{"compound": "Cd2SnMgO4", "space_group": "Pmm2", "method": "MACE-MPA-0 (machine-learned potential)", "remark": "without LO-TO splitting", "highest phonon wavenumber at q = 0 (without LO–TO splitting) [cm^-1]": 524}
{"compound": "trigonal Te", "space_group": "P3_121", "method": "PBEsol+D4", "remark": "without LO-TO splitting", "highest phonon wavenumber at q = 0 (without LO–TO splitting) [cm^-1]": 126, "measured": "highest zone-centre phonon = 140 cm⁻¹ (trigonal, 300 K, Raman scattering)"}
{"compound": "Ba2PCl", "space_group": "R-3m", "system": "ε = +4.5% along [1-100], all other strain components zero", "method": "PBE", "remark": "without LO-TO splitting", "highest phonon wavenumber at q = 0 (without LO–TO splitting) [cm^-1]": 212}
{"compound": "γ-MoC", "space_group": "P-6m2", "system": "at 3 GPa", "method": "PET-OMat-S (machine-learned potential)", "remark": "without LO-TO splitting", "highest phonon wavenumber at q = 0 (without LO–TO splitting) [cm^-1]": 594}
{"compound": "ordered In0.25Al0.75N", "space_group": "P3m1", "system": "[0001] axis strained uniaxially by -3.6%", "method": "PBEsol", "remark": "without LO-TO splitting", "highest phonon wavenumber at q = 0 (without LO–TO splitting) [cm^-1]": 824}
{"compound": "GeZr2SnO8", "space_group": "Amm2", "method": "MACE-MPA-0 (machine-learned potential)", "remark": "without LO-TO splitting", "highest phonon wavenumber at q = 0 (without LO–TO splitting) [cm^-1]": 777}
{"compound": "CaBi2Pb", "space_group": "P4/mmm", "method": "PBEsol", "remark": "without LO-TO splitting", "highest phonon wavenumber at q = 0 (without LO–TO splitting) [cm^-1]": 147}
{"compound": "MnCl2", "system": "2D sheet", "method": "MACE-MPA-0 (machine-learned potential)", "remark": "without LO-TO splitting", "highest phonon wavenumber at q = 0 (without LO–TO splitting) [cm^-1]": 248}
{"compound": "HfGeSi2O8", "space_group": "Cmm2", "method": "MACE-MPA-0 (machine-learned potential)", "remark": "without LO-TO splitting", "highest phonon wavenumber at q = 0 (without LO–TO splitting) [cm^-1]": 894}
{"compound": "TiWAl6", "space_group": "P4/mmm", "system": "-1.6% biaxial strain in the (001) plane", "method": "PET-OMAD-S (machine-learned potential)", "remark": "without LO-TO splitting", "highest phonon wavenumber at q = 0 (without LO–TO splitting) [cm^-1]": 387}
{"compound": "Ba4Sb3", "space_group": "I-43d", "method": "PBEsol", "remark": "without LO-TO splitting", "highest phonon wavenumber at q = 0 (without LO–TO splitting) [cm^-1]": 103}
{"compound": "Mg2CdZnO4", "space_group": "P4/mmm", "method": "PBEsol", "remark": "without LO-TO splitting", "highest phonon wavenumber at q = 0 (without LO–TO splitting) [cm^-1]": 554}
{"compound": "Mn2Pt3Ni3", "space_group": "P4mm", "method": "MACE-MPA-0 (machine-learned potential)", "remark": "without LO-TO splitting", "highest phonon wavenumber at q = 0 (without LO–TO splitting) [cm^-1]": 243}
{"compound": "GdLiAl3", "space_group": "I4mm", "method": "MACE-MPA-0 (machine-learned potential)", "remark": "without LO-TO splitting", "highest phonon wavenumber at q = 0 (without LO–TO splitting) [cm^-1]": 530}
{"compound": "MoTaW2", "space_group": "Cmm2", "method": "PET-OMat-S (machine-learned potential)", "remark": "without LO-TO splitting", "highest phonon wavenumber at q = 0 (without LO–TO splitting) [cm^-1]": 226}
{"compound": "Si", "space_group": "Ia-3", "system": "+3% biaxial strain parallel to (001), zero out-of-plane strain", "method": "PET-MAD-S 1.6 (machine-learned potential)", "remark": "without LO-TO splitting", "highest phonon wavenumber at q = 0 (without LO–TO splitting) [cm^-1]": 423, "measured": "unstrained Si (Fd-3m): highest zone-centre phonon = 520 cm⁻¹ (Raman scattering)"}